We ran DFT (r2SCAN) on tetragonal PdIrGe (P4/nmm, tetragonal) and found that its volume per atom is 15.7 Å^3/atom.

We ran DFT (r2SCAN) on Ti4InSnC2 (P-6m2) and found that its resistivity ρ at 300 K is 17.3 micro-ohm cm.

We ran DFT-PBEsol on tetragonal YGaO2Te (P4mm, tetragonal) and found that its formation enthalpy is -2.14 eV/atom.

We ran DFT-PBEsol on monoclinic HgSnSTe (C2/m, monoclinic) and found that its electronic DOS in a window of about ±0.2 eV centered on the Fermi energy is 0.300 states/eV per atom.

When rhombohedral ZnVF6 (R-3m, rhombohedral) is calculated with WC, the electronic DOS in a window of about ±0.2 eV centered on the Fermi energy is 0.566 states/eV per atom, the spin polarization ratio near the Fermi energy is 98.87 % and the largest atomic spin magnetic moment is 0.887 Bohr magnetons.

We ran r2SCAN0 on cubic BeTe (beryllium telluride) (F-43m, cubic) (+2.25% shear, axes [110] and [001]) and found that its calculated Eg is 3.47 eV. Experimentally, unstrained BeTe (F-43m) has a band gap of 2.8 eV (indirect).

We ran PBEsol+D3(BJ)+SOC on monoclinic RbAlS2 (C2/c, monoclinic) and found that its average electron effective mass is 0.32 m₀.

When orthorhombic GaAl4PAs4 (Imm2, orthorhombic) is calculated with PET-MAD-S 1.6 (machine-learned potential), the lowest Γ-point phonon frequency excluding acoustic modes (imaginary reported as negative) is 76.17 cm⁻¹.

When SrH2PbO2BrCl (Cm) (+1% uniaxial strain along [100]) is calculated with PET-OMat-S (machine-learned potential), the volume per atom is 19.7 Å^3/atom.

We ran PET-OMat-S (machine-learned potential) on hexagonal CoCu2Sn2 (P-6m2, hexagonal) and found that its C44 is 46.12 GPa, its VRH Poisson's ratio is 0.298, its longitudinal sound velocity vl (polycrystalline) is 4.592 km/s, its S-wave velocity of the polycrystalline material is 2.462 km/s and its θD from the mean sound velocity is 321.3 K.

When hexagonal CuAlS2 (copper aluminum disulfide) (P63/mmc, hexagonal) is calculated with r2SCANh, the calculated Eg is 2.40 eV. In the lab, CuAlS2 (chalcopyrite) shows a band gap of 3.5 eV (approximate).

We ran PET-OMat-S (machine-learned potential) on cubic Pt7Au (Fm-3m, cubic) and found that its longitudinal sound velocity vl (polycrystalline) is 3.783 km/s, its S-wave velocity of the polycrystalline material is 1.469 km/s and its θD from the mean sound velocity is 197.5 K.

We ran DFT-PBEsol on HgIn4P4Se (R3m) and found that its formation enthalpy is -0.21 eV/atom.

When monoclinic CsRbAu2Br2F4 (Cm, monoclinic) is calculated with DFT (r2SCAN) (remark: doubtful: it relaxed to a cell whose proportions differ from the given one's by over 8%), the hole effective mass (harmonic mean over directions) is 2.434 m₀, the polycrystalline shear modulus in the Voigt-Reuss-Hill approximation is 3.76 GPa, the E_Hill is 10.08 GPa, the VRH Poisson's ratio is 0.342 and the longitudinal sound velocity vl (polycrystalline) is 1.740 km/s.

We ran DFT-PBEsol on MgCd2Hg2Se5 (Imm2) and found that its polycrystalline shear modulus in the Voigt-Reuss-Hill approximation is 14.80 GPa, its E_Hill is 40.45 GPa, its VRH Poisson's ratio is 0.367, its longitudinal sound velocity vl (polycrystalline) is 3.369 km/s, its S-wave velocity of the polycrystalline material is 1.545 km/s and its θD from the mean sound velocity is 170.7 K.

When hexagonal Hf6NiGe2 (P-62m, hexagonal) is calculated with optB86b-vdW (remark: doubtful: it includes the strain energy of another functional's geometry), the formation enthalpy is -0.54 eV/atom.

We ran DFT-PBEsol on orthorhombic MgSn2O5 (Cmcm, orthorhombic) (remark: without LO-TO splitting) and found that its highest Γ-point phonon frequency is 729 cm⁻¹.

When scheelite scandium vanadate (+1% equibiaxial strain in (110)) is calculated with r2SCAN+D3(BJ)-ATM, the mean electronic dielectric constant ε∞ is 5.511 and the direction-averaged n(0) is 2.348.

When Hg7Se2Te5 (R3m) is calculated with DFT (r2SCAN), the density is 7.727 g/cm3, the mean NN distance is 2.772 Å, the length of lattice vector a is 4.574 Å, the length of lattice vector c is 78.29 Å and the average nearest-neighbor distance at the 4-coordinate Hg site is 2.801 Å.

We ran DFT (r2SCAN) on WRh (Pmma) and found that its volume per atom is 14.6 Å^3/atom.

We ran hybrid DFT (HSE06) on tetragonal CaHfPt2 (P4/mmm, tetragonal) (remark: without LO-TO splitting) and found that its highest Γ-point phonon frequency is 197 cm⁻¹.

We ran DFT (LDA) on Ga2Se2Te (R-3m) (+0.5% biaxial strain in the (0001) plane) and found that its volume per atom is 22.4 Å^3/atom. In experiments on unstrained Ga2Se2Te (I41md), the volume is 28.26 Å³/atom (diffraction).

When rhombohedral Rb4SnP2 (R-3m, rhombohedral) is calculated with hybrid DFT (HSE06), the calculated Eg is 0.00 eV.

We ran DFT-PBEsol on tetragonal Ti2W2C3 (I4/mmm, tetragonal) and found that its C33 is 483.6 GPa, its C44 is 132.7 GPa, its VRH Poisson's ratio is 0.255, its longitudinal sound velocity vl (polycrystalline) is 6.876 km/s, its S-wave velocity of the polycrystalline material is 3.946 km/s and its θD from the mean sound velocity is 581.6 K.

When CsRbHfCl2I4 (Cm) is calculated with DFT (r2SCAN), the formation enthalpy is -1.81 eV/atom.

When TiVSi (P4/nmm) (-2% uniaxial strain along [100]) is calculated with DFT-PBEsol, the electronic DOS in a window of about ±0.2 eV centered on the Fermi energy is 0.525 states/eV per atom, the E_strained − E_unstrained is -0.462 meV/atom and the longitudinal stress in uniaxial tension (+) or compression (−) is 0.642 GPa.

When In3Al2N3P2 (R3m) is calculated with DFT-PBEsol, the volume per atom is 17.0 Å^3/atom.

When TiNbAl (Imm2) is calculated with r2SCAN+SOC (remark: doubtful: it includes the strain energy of another functional's geometry), the formation enthalpy is -0.27 eV/atom.

When Ta2W4Ti (R-3m) is calculated with hybrid DFT (HSE06), the electronic DOS in a window of about ±0.2 eV centered on the Fermi energy is 0.748 states/eV per atom, the polycrystalline shear modulus in the Voigt-Reuss-Hill approximation is 89.29 GPa, the E_Hill is 239.9 GPa, the C11 is 381.1 GPa, the C12 is 195.0 GPa and the C13 is 181.4 GPa.

When CaSn2O5 (C2/c) is calculated with DFT-PBEsol, the formation enthalpy is -2.00 eV/atom.

We ran Hartree-Fock on trigonal RbK5P2 (P3m1, trigonal) (+1.5% equibiaxial strain in (0001)) (remark: without LO-TO splitting) and found that its highest Γ-point phonon frequency is 184 cm⁻¹.

We ran hybrid DFT (HSE06) on MoP (I41md) and found that its lowest Γ-point phonon frequency excluding acoustic modes (imaginary reported as negative) is 152.9 cm⁻¹.